Simulation summary

1. GaCu2KS3 (space group No. 40): DFT (r2SCAN) r2SCAN-calculated ε_inf 7.04
2. InPt2Sc (space group No. 225): DFT (r2SCAN) volume 18 Å³/atom
3. NiCs2P (space group No. 11): DFT (PBEsol) net magnetization 0.0 Bohr magnetons per atom
4. Tl7Hg3 (space group No. 186): DFT (PBEsol) mean linear thermal expansion coefficient at 300 K (full QHA, PBEsol) 33.3 ×10⁻⁶ K⁻¹, magnitude ratio of negative to positive mode contributions to the CTE at 300 K (PBEsol) 12 %, isentropic temperature-pressure coefficient (PBEsol, 300 K) 15.1 K/GPa
5. Si2P4O3F2 (space group P-1): hybrid DFT (HSE06) calculated smallest valence-to-conduction band separation at the same k-point 1.44 eV
6. ZrSiP (space group No. 62): DFT (PBEsol) formation energy per atom -0.9 eV atom⁻¹
7. LiYO2 (space group R-3m): DFT (r2SCAN) formation energy per atom -3.1 eV atom⁻¹
8. Lu2AuN2 (space group I4/mmm): isotropic Eliashberg theory in PBEsol isotropic Eliashberg Tc 0.0 K
9. TiHoB4 (space group No. 191): DFT (r2SCAN) formation energy per atom -0.9 eV atom⁻¹
10. Y2RbF7 (space group No. 65): TASK calculated Eg,dir^TASK − Eg,fund^TASK 0.04 eV
11. SrHI (space group No. 129): r²SCAN+rVV10 calculated density 4.61 g/cm^3, energy above the lowest-energy combination of other phases -45 meV atom⁻¹, cohesive energy per atom 3.30 eV atom⁻¹; vs expt.: density = 4.43 g/cm³ (PbClF type, 298 K)
12. Zn2HgK3Sb3 (space group No. 63): r²SCAN+rVV10 calculated band gap 0.5 eV
13. Ruddlesden-Popper Ba2SnO4 (space group I4/mmm): r²SCAN+rVV10 volume 16 Å³/atom; vs expt.: volume = 16.17 Å³/atom (diffraction)
14. La2Ge2S (space group R-3m): r²SCAN+rVV10 calculated density 6.17 g/cm^3, energy above the lowest-energy combination of other phases 24 meV atom⁻¹, cohesive energy per atom 5.37 eV atom⁻¹, electronic density of states at the Fermi level N(EF) 0.35 per eV per atom
15. ZnIr2Ti (space group No. 225), element: Zn: PBEsol, harmonic PBEsol rms displacement of Zn along one axis at 298 K 0.067 angstrom
16. NbO2I (space group No. 99): r²SCAN+rVV10 calculated density 4.76 g/cm^3, energy above the lowest-energy combination of other phases 223 meV atom⁻¹, cohesive energy per atom 5.49 eV atom⁻¹
17. CaPd2As2 (space group I4/mmm): DFT (r2SCAN) formation energy per atom -0.8 eV atom⁻¹
18. Pr2CuTl (space group Fm-3m): DFT (r2SCAN) formation energy per atom -0.3 eV atom⁻¹
19. Na3CaNiGe (space group P4/nmm): DFT (r2SCAN) calculated band gap 0.0 eV
20. KNbO4H2 (space group No. 40): DFT (r2SCAN) calculated density 3.76 g/cm^3, energy above the lowest-energy combination of other phases 30 meV atom⁻¹, cohesive energy per atom 5.01 eV atom⁻¹
21. Pt4IrCeSi (space group No. 123): linear response in r²SCAN r2SCAN electron-phonon coupling strength 0.18
22. HfZnS3 (space group No. 36): r²SCAN+rVV10 effective hole mass mh* along the direction of largest mass 1.58 m_0, VB1–VB2 splitting at the VBM 0.05 eV, minimum CB to CB+1 separation ΔE_min around the CBM 0.15 eV, closest approach in energy of the top valence band to the next lower band around the VBM 0.00 eV, average in-plane hole effective mass 1.54 m_0
23. Ni4Ho3CaB16 (space group No. 107): DFT (r2SCAN) (remark: 4f moments left out) net magnetization 0.0 Bohr magnetons per atom
24. SnNbS2 (space group R-3m), wavelength: 633, thickness: 10: DFT (PBE) CIE 1976 a,b chroma 11, fraction of incident solar radiation absorbed by a flat surface 38 %, luminous transmittance T_lum at a film thickness of 10 nm 44 %, photon-energy span of the hyperbolic band 0.18 eV